According to SevenNet-l3i5 (machine-learned potential), FeCo7 in P-6m2 (-0.8% biaxial strain in the (0001) plane) has a V/N of 10.7 A^3/atom.
According to RPBE, L10 CoPd has a V/N of 13.7 A^3/atom.
According to PW91, D022 VNi3 has a V/N of 11.2 A^3/atom. Experimentally, VNi3 (I4/mmm) has a volume of 11.14 Å³/atom (diffraction).
At the DFT (PBEsol) level, BaSrTi2O6 in P4/mmm shows a V/N of 12.2 A^3/atom.